{"compound": "CaB6", "space_group": "Pm-3m", "expt.": "a = 4.144 Å (CaB6 type), density = 2.49 g/cm³ (cubic)", "method": "DFT (r2SCAN)", "lattice constant a [Å]": 4.140, "volumetric mass density [g/cm3]": 2.456, "nearest-neighbor distance averaged over all atoms [Å]": 1.868, "min. internuclear distance [Å]": 1.672}
{"compound": "lithium zinc telluride Li2Zn3Te4", "space_group": "P-43m", "method": "DFT (PBEsol)", "maximum zone-centre vibrational frequency of the computational cell [1/cm]": 354.7}
{"compound": "α-lithium gallate(11-20) surface", "space_group": "R-3m", "system": "7.3 Å thin film", "method": "DFT (PBEsol)", "ionization potential [eV]": 5.84}
{"compound": "intermetallic ScHf5(10-10) surface", "space_group": "P-62m", "system": "14.3 Å thin film", "method": "SevenNet-l3i5 (machine-learned potential)", "surface energy [J/m^2]": 1.46}
{"compound": "MoS2", "system": "Br substituting for S in a sheet, 1 in 24", "method": "DFT (PBE)", "largest on-site spin moment [μB]": 0.216}
{"compound": "defect chalcopyrite zinc thiogallate", "system": "lead at the gallium position (PbGa) (site 1 of 2), substituted fraction x = 1/10", "method": "PBE+D3", "calculated widest DOS gap near the Fermi level E_F [eV]": 1.258, "calculated gap between the highest occupied and lowest unoccupied levels [eV]": 0.218}
{"compound": "norsethite MgBaC2O6(11-20) surface", "space_group": "R-3m", "system": "10.1 Å thin film", "method": "PBE0@PBE", "electron affinity [eV]": 1.61}
{"compound": "indium gold oxide InAu7O4", "space_group": "C2/m", "system": "neutral gold monovacancy (VAu) (site 4 of 4), 36-atom cell, μ_i = μ_i(pure element)", "method": "DFT (PBE)", "E_f [eV]": -0.43}
{"compound": "barium titanium lead oxide Ba2TiPbO6", "space_group": "P4mm", "method": "SevenNet-0 (machine-learned potential)", "formation enthalpy [eV atom⁻¹]": -2.43}
{"compound": "ordered Sn0.5Si0.25Ge0.25O2", "space_group": "Immm", "method": "DFT (PBEsol)", "average electron effective mass [m_0]": 0.23}
{"compound": "RuSeTe(100) surface", "space_group": "Pmn2_1", "system": "9.9 Å thin film", "method": "DFT (PBE)", "electron affinity [eV]": 4.86}
{"compound": "intermetallic TiMo(010) surface", "space_group": "Cmmm", "system": "7.0 Å thin film", "method": "DFT (PBE)", "surface energy [J/m^2]": 2.20}
{"compound": "Sc5N4P", "space_group": "R-3m", "system": "sulfur at the nitrogen position (SN) (site 1 of 2), substituted fraction x = 1/16", "method": "DFT (PBE)", "lattice constant a [Å]": 3.282, "cell length c [Å]": 41.78, "avg. dopant–NN distance (6 neighbors) [Å]": 2.441, "volumetric strain based on volume per atom [%]": 2.403}
{"compound": "hafnium tungsten molybdenum nitride HfW2MoN4", "space_group": "Pm", "method": "DFT-LDA", "cell volume per atom [Å³/atom]": 10.2}
{"compound": "C54 titanium digermanide(100) surface", "space_group": "Fddd", "system": "3.7 Å thin film", "expt.": "bulk TiGe2 (Fddd): band gap = 0 eV (metallic, no gap)", "method": "BLYP", "calculated bandgap [eV]": 0.00}
{"compound": "ordered W0.5Mo0.5Se0.75Te1.25", "space_group": "P3m1", "system": "chlorine at the tellurium position (ClTe) (site 4 of 5), substituted fraction x = 1/15", "method": "rev-vdW-DF2", "lattice constant a [Å]": 3.431, "cell length c [Å]": 27.25, "avg. dopant–NN distance (3 neighbors) [Å]": 2.488, "volumetric strain based on volume per atom [%]": -1.358}
{"compound": "GaP", "system": "(110) film, about 12 Å thick, with Sb for the outermost P", "method": "DFT (PBE)", "nearest-neighbor distance averaged over all atoms [Å]": 2.396, "thickness excluding van der Waals radii [Å]": 10.97, "distance from a substituent to the closest unsubstituted atom of the slab [Å]": 2.570}
{"compound": "magnesium tantalate", "space_group": "Pmn2_1", "system": "neutral magnesium monovacancy (VMg), calculated in a cell of 36 atoms", "method": "DFT (PBEsol)", "average nearest-neighbor outward relaxation at the defect site [Å]": 0.134, "maximum atomic displacement in the host lattice [Å]": 0.201}
{"compound": "TiSiC2", "space_group": "P3m1", "method": "DFT (PBE)", "cell volume per atom [Å³/atom]": 11.8}
{"compound": "silver thallium telluride AgTlTe", "space_group": "Pnma", "system": "(010) facet, 9.9 Å thin film", "method": "HSE06@PBE", "ionization potential [eV]": 5.18}
{"compound": "CuPt-ordered GaAs0.5Sb0.5(11-20) surface", "system": "10.4 Å thin film", "method": "DFT (PBEsol)", "ionization potential [eV]": 4.68}
{"compound": "CoCu4", "system": "(100) film, about 7 Å thick ({211} on the underlying cubic axes), with Ag for the outermost Cu", "method": "DFT (PBEsol)", "E_vac − E_F [eV]": 4.60}
{"compound": "zinc-blende gallium arsenide", "system": "iron at the gallium position (FeGa), substituted fraction x = 1/16", "method": "DFT-LDA", "remark": "doubtful: the moment doesn't fit the electron count, so bands are partly filled on this k-mesh", "net spin magnetic moment per cell [μB]": 3.889, "largest on-site spin moment [μB]": 2.913}
{"compound": "wurtzite gallium nitride(10-10) surface", "space_group": "P6_3mc", "system": "11.0 Å thin film", "expt.": "electron affinity = 4.06 eV ((10-10) face, scanning tunnelling spectroscopy in vacuum)", "method": "DFT (PBEsol)", "electron affinity [eV]": 4.12}
{"compound": "intermetallic Ni2Al5", "space_group": "P6_3/mmc", "method": "DFT (PBEsol)", "density of states within about 0.4 eV of the Fermi energy [states/eV per atom]": 0.355}
{"compound": "ordered MoSe0.5Te1.5", "space_group": "Pmm2", "method": "rev-vdW-DF2", "formation enthalpy [eV atom⁻¹]": -0.35}
{"compound": "NbTiCN(11-20) surface", "space_group": "R3m", "system": "9.2 Å thin film", "method": "DFT (PBEsol)", "nearest-neighbor distance averaged over all atoms [Å]": 2.074, "film thickness (nucleus to nucleus) [Å]": 7.711, "min. internuclear distance [Å]": 1.967}
{"compound": "titanium iron nitride TiFe3N", "space_group": "Pm-3m", "method": "DFT-LDA", "density of states within about 0.4 eV of the Fermi energy [states/eV per atom]": 0.908, "spin polarisation near the Fermi level [%]": 6.63, "largest on-site spin moment [μB]": 0.195}
{"compound": "SnWO5", "space_group": "Pm", "method": "DFT (r2SCAN)", "lattice constant a [Å]": 6.338, "b-axis lattice constant [Å]": 3.767, "cell length c [Å]": 7.513, "volumetric mass density [g/cm3]": 7.086, "nearest-neighbor distance averaged over all atoms [Å]": 1.889, "conventional unit-cell parameter β [°]": 91.63}
{"compound": "NbVO5", "space_group": "Pnma", "system": "Sn substituting for V, 1 in 4", "method": "hybrid DFT (HSE06)", "calculated widest DOS gap near the Fermi level E_F [eV]": 2.140, "calculated gap between the highest occupied and lowest unoccupied levels [eV]": 0.000}
{"compound": "WGe2", "space_group": "I4/mmm", "system": "(100) surface, 5.0 Å film", "method": "DFT (r2SCAN)", "remark": "doubtful", "density of states within about 0.2 eV of the Fermi energy [states/eV per atom]": 0.488}
{"compound": "platinum nickel silicide PtNiSi2", "space_group": "Pmn2_1", "system": "(100) facet, 3.5 Å thin film", "method": "DFT (r2SCAN)", "E_vac − E_F [eV]": 4.65}